[HSE06] BiCuTe₂ (space group R3̄m): density = 8.10 g cm⁻³
[a calculation of effective masses (r2SCAN on HSE06+D3's structure, without spin-orbit coupling)] GaSeBr (space group Pnnm): average effective mass of holes = 1.27 mₑ, electron density-of-states effective mass = 0.30 mₑ, m*e along the lightest axis = 0.21 mₑ, effective electron mass mn* in the direction of largest mass = 0.44 mₑ, splitting between the lowest and next conduction bands at the conduction band minimum = 0.66 eV, hole density-of-states effective mass = 2.69 mₑ
[HSE06] cotunnite-type plumbous bromide (space group Pnma): computed min. direct gap = 4.17 eV [lab value: band gap = 4.23 eV (from exciton spectrum)]
[HSE06] AgBiTi₂O₆ (space group R3): net magnetization = 0.0 μB/atom
[r2SCAN] Y₅In₃ (space group P6₃/mcm): transport spin polarisation Pt (negative for minority spin) = 0.0 %, ωp,min over all directions = 1.61 eV, maximum directional plasma frequency ωp,max = 1.65 eV, resistivity scaling figure of merit ρ0 × λ = 33.1 10⁻¹⁶ Ω m², resistivity–mean free path product along the most favorable axis = 30.6 10⁻¹⁶ Ω m², worst-axis ρλ product = 34.5 10⁻¹⁶ Ω m²
[PBEsol] KMoO₃ (space group Pm3̄m), wavelength: 633, thickness: 10: polarised reflectance contrast ΔR at 633 nm = 0 points, redness minus yellowness (a* − b*) = 72
[PBEsol] Zr2B (space group P-3m1), wavelength: 633, thickness: 10: smallest eigenvalue of the plasma frequency tensor = 2.41 eV, middle principal plasma frequency normalised by the highest = 1, reflectance at 633 nm = 54 %, −Re(ε)/Im(ε) at a wavelength of 633 nm = 0.08, perceptual lightness L* = 78, a* value = -2
[r2SCAN+rVV10] KNa2BP2 (space group P21/c): enthalpy of formation = -0.5 eV/atom
[HSE06] monoclinic ZrO2 (space group P21/c): computed band gap = 5.2 eV [lab value: band gap = 5.5 eV]
[r2SCAN+rVV10] CuI7 (space group Cm): computed min. direct gap = 0.34 eV
[r2SCAN+rVV10] LiGeBr₃ (space group Pna2₁): enthalpy of formation = -1.0 eV/atom
[r2SCAN] Na₃Li₃Al₂F₁₂ (space group Ia3̄d): clamped-ion dielectric permittivity ε(∞) = 1.84, lowest optical phonon frequency ω_opt(Γ) = 74 1/cm, maximum zone-center phonon frequency with LO-TO splitting = 706 1/cm